Calculated properties

InKTe2 (No. 140)
functional: r2SCAN
calculated smallest direct gap: 1.57 eV

FeK2SiO4 (No. 82)
functional: r2SCAN+U
remark: the magnetic order is undecided
largest atomic magnetic moment: 3.32 μB
volume magnetization μ0M: 0.00 T
magnetic energy difference ΔE = E_other − EFM (lowest-energy other order): 0.0 meV per magnetic atom

ScMgLaBaTe5 (No. 36)
functional: r2SCAN
density ρ: 5.45 g/cm^3
energy above the lowest-energy combination of other phases: 20 meV atom⁻¹
cohesive energy of the solid: 4.18 eV atom⁻¹

chalcopyrite-type CuPN2
functional: AFQMC on cohesion (with the RPA's size correction)
AFQMC atomization energy per atom: 4.50 eV atom⁻¹
fraction of the cohesive energy due to electron correlation: 54 %

Tl4BaSnTe4 (P2/m)
functional: HSE06
calculated smallest direct gap: 1.12 eV

LuYTaVO8 (I-4)
functional: r2SCAN
formation energy per atom: -3.38 eV atom⁻¹

Bi2MnGd6 (No. 189)
functional: r2SCAN
largest atomic magnetic moment: 7.52 μB
volume magnetization μ0M: 1.91 T
abs((N_↑ − N_↓)/(N_↑ + N_↓)) at EF: 4 %
magnetic energy difference ΔE = E_other − EFM (lowest-energy other order): -205 meV per magnetic atom

Ta2HfCaO8 (No. 3)
functional: r2SCAN
net magnetization: 0.00 μ_B/atom

quartz-type BAsO4 (No. 152)
functional: HSE06
net magnetization: 0.00 μ_B/atom

TcK2Cl6 (No. 14)
functional: r2SCAN+rVV10
calculated smallest direct gap: 2.10 eV

Pd3NaGeP (No. 44)
functional: r2SCAN
V/N: 16.9 A^3/atom

Ti2AlCsO6 (No. 88)
functional: r2SCAN+rVV10
density ρ: 3.20 g/cm^3
energy above the lowest-energy combination of other phases: 70 meV atom⁻¹
cohesive energy of the solid: 6.28 eV atom⁻¹

beta-Ga2Se3 (No. 9)
functional: PBE
formation energy per atom: -0.59 eV atom⁻¹
observed: Ga2Se3 (cubic, F-43m): formation enthalpy = -408.8 kJ/mol (298 K)

Os2IrO6 (No. 136)
functional: r2SCAN
formation energy per atom: -1.04 eV atom⁻¹

MgLi4N2 (No. 160)
functional: r2SCAN
V/N: 9.2 A^3/atom

CrFe5KS7 (No. 8)
functional: r2SCAN
net magnetization: 0.00 μ_B/atom

MgMn3C (Pm-3m)
functional: PBE
calculated bandgap energy: 0.00 eV

KAgSe (P4/nmm)
functional: r2SCAN
V/N: 26.1 A^3/atom
observed: volume = 25.84 Å³/atom (diffraction)

WNiSi (P-62m)
functional: r2SCAN
formation energy per atom: -0.31 eV atom⁻¹

TiSeI (Pmmn), no spin
functional: r2SCAN+rVV10
density ρ: 5.35 g/cm^3
cohesive energy of the solid: 4.17 eV atom⁻¹
density of states at the Fermi level: 0.565 per eV per atom

LuAgSe2 (P3m1)
functional: r2SCAN
net magnetization: 0.00 μ_B/atom

SnCdTeO6 (No. 149)
functional: r2SCAN+rVV10
V/N: 12.8 A^3/atom

EuCaN (No. 160)
functional: r2SCAN+rVV10
remark: the magnetic order is undecided
net magnetization: 0.00 μ_B/atom

Rh2O3(II)-type Fe2O3 (No. 60)
functional: HSE06
formation energy per atom: -1.69 eV atom⁻¹
observed: Fe2O3 (α, R-3c): formation enthalpy = -825.5 kJ/mol (298 K)